First-principles data

With GGA-PBEsol, we obtain for Cs2CaBrClI2 (space group Immm) an average ε$_{∞}$ of 3.139 and a zero-frequency electronic refractive index (directional average) of 1.772.
Calculations on BiBa$_{2}$K$_{2}$Sb (space group P$\bar{4}$m2, no. 115) (superlattice with a 1 + 1 repeat) with AM05 (remark: doubtful) yield an average ε$_{∞}$ of 6.469 and a zero-frequency electronic refractive index (directional average) of 2.543.
With GGA-PBEsol, we obtain for ZnTe (space group F$\bar{4}$3m, no. 216) (remark: doubtful) an average ε$_{∞}$ of 9.079 and a zero-frequency electronic refractive index (directional average) of 3.013. Measurements on it find an electronic permittivity of 7.3 (cubic, 300 K) and a refractive index of 3.1 (300 K, near band gap, long-wavelength side).
Calculations on Cs$_{2}$Sr$_{2}$PBi (space group P4mm, no. 99) ((100) plane strained biaxially by +3%) with r²SCAN (remark: doubtful) yield an average ε$_{∞}$ of 5.701 and a zero-frequency electronic refractive index (directional average) of 2.388.
With GGA-PBEsol, we obtain for GaInCs$_{2}$H$_{4}$ (space group Amm2, no. 38) (remark: doubtful: two programs disagree under PBEsol) an average ε$_{∞}$ of 6.252 and a zero-frequency electronic refractive index (directional average) of 2.500.
With r2SCAN+D3(BJ), we obtain for Ca2Sn3O8 (space group C2/m) (-2% uniaxial strain along [010]) an average ε$_{∞}$ of 3.430 and a zero-frequency electronic refractive index (directional average) of 1.852.
With r²SCAN, we obtain for HgAcO$_{6}$I (space group P312, no. 149) ((0001) plane strained biaxially by +1.5%) an average ε$_{∞}$ of 3.883, a zero-frequency electronic refractive index (directional average) of 1.970 and a Δn (n$_{e}$ − n$_{o}$) of -0.171.
With EV93, we obtain for ScF3 (space group Pm-3m) an average ε$_{∞}$ of 2.194, a zero-frequency electronic refractive index (directional average) of 1.481 and a Δn (n$_{e}$ − n$_{o}$) of 0.000. In experiments on it, the refractive index is 1.401 (at 589 nm, only one index listed).
Calculations on CdLi$_{2}$SiSe$_{2}$Te$_{2}$ (space group Fmm2, no. 42) with r2SCAN+D3(BJ) yield an average ε$_{∞}$ of 5.927 and a zero-frequency electronic refractive index (directional average) of 2.434.
With GGA-PBEsol, we obtain for ScSbSe$_{3}$ (space group P2$_{1}$/m, no. 11) (remark: doubtful) an average ε$_{∞}$ of 13.31 and a zero-frequency electronic refractive index (directional average) of 3.648.
With r2SCAN+D3(BJ), we obtain for chalcopyrite MgSiP$_{2}$ ([110] axis strained by +2%, remaining dimensions unchanged) an average ε$_{∞}$ of 7.745 and a zero-frequency electronic refractive index (directional average) of 2.783. As measured, unstrained MgSiP2 (I-42d) has an electronic permittivity of 7.423 (single crystal, in the basal plane, ellipsometry).
With GGA-PBEsol, we obtain for La$_{2}$OTeS (space group Ima2, no. 46) (remark: doubtful) an average ε$_{∞}$ of 7.909 and a zero-frequency electronic refractive index (directional average) of 2.812.
With GGA-PBEsol, we obtain for Cu2HfBr6 (space group R-3) an average ε$_{∞}$ of 5.672 and a zero-frequency electronic refractive index (directional average) of 2.382.
With LDA, we obtain for Ca2Mg2AsSe2Cl (space group Imm2) an average ε$_{∞}$ of 6.688 and a zero-frequency electronic refractive index (directional average) of 2.586.
With GGA-PBEsol, we obtain for AgRbCsSb (space group Ama2, no. 40) ((001) plane strained biaxially by -1.5%) (remark: doubtful) an average ε$_{∞}$ of 7.250 and a zero-frequency electronic refractive index (directional average) of 2.692.
Calculations on B$_{2}$PAs (space group I$\bar{4}$2d, no. 122) (uniaxial strain ε = -3% along [110]) with r²SCAN (remark: doubtful) yield an average ε$_{∞}$ of 9.118 and a zero-frequency electronic refractive index (directional average) of 3.020.
With GGA-PBEsol, we obtain for Sn$_{2}$LaKO$_{6}$ (space group C2/m, no. 12) an average ε$_{∞}$ of 3.463 and a zero-frequency electronic refractive index (directional average) of 1.861.
Calculations on HfSiC$_{2}$ (space group P6$_{3}$mc, no. 186) with GGA-PBEsol (remark: doubtful) yield an average ε$_{∞}$ of 12.72 and a zero-frequency electronic refractive index (directional average) of 3.566.
With GGA-PBEsol, we obtain for Zn$_{2}$BeHgS$_{2}$Se$_{2}$ (space group P2, no. 3) (remark: doubtful) an average ε$_{∞}$ of 7.512 and a zero-frequency electronic refractive index (directional average) of 2.741.
Calculations on ScBiO3 (space group Cc) with GGA-PBEsol yield an average ε$_{∞}$ of 5.979 and a zero-frequency electronic refractive index (directional average) of 2.445.
Calculations on RhGaLi$_{2}$O$_{4}$ (space group P2/m, no. 10) (constrained to the Li$_{2}$InRhO$_{4}$ lattice) with r²SCAN yield an average ε$_{∞}$ of 4.775 and a zero-frequency electronic refractive index (directional average) of 2.185.
With GGA-PBEsol, we obtain for Te$_{3}$SeO$_{8}$ (space group C2, no. 5) an average ε$_{∞}$ of 5.825 and a zero-frequency electronic refractive index (directional average) of 2.414.
Calculations on AlZn$_{2}$AgSeS$_{3}$ (space group Cm, no. 8) with r²SCAN yield an average ε$_{∞}$ of 5.637 and a zero-frequency electronic refractive index (directional average) of 2.374.
With GGA-PBEsol, we obtain for CdZn$_{3}$Be$_{2}$Se$_{2}$S$_{2}$Te$_{2}$ (space group P1, no. 1) an average ε$_{∞}$ of 7.337 and a zero-frequency electronic refractive index (directional average) of 2.709.